DFT results

[DFT (LDA)] TiGe (Fm-3m): K0 = 129 GPa
[PBE+D4] rhombohedral ordered CsBa1.5Sr1.5 (R3m): DOS within ~0.2 eV of EF = 1.648 states/eV per atom
[MACE-MPA-0+D3(BJ) (machine-learned potential)] Y3Sc4N7 (R-3m), R-3m order with 43% unlike pairs: VRH shear modulus G = 150.5 GPa, Young's modulus (Voigt–Reuss–Hill average) = 358.6 GPa, energy relative to the R3m ordering = -3.499 meV/atom, Poisson's ratio νH in the Hill approximation = 0.191, longitudinal acoustic velocity (polycrystalline average) = 8.780 km s⁻¹, polycrystalline transverse sound velocity = 5.425 km s⁻¹
[DFT-PBEsol] cubic Sc2MgS4 (Fd-3m): V/N = 21 A^3/atom [measured: volume 21.43 Å³/atom (diffraction)]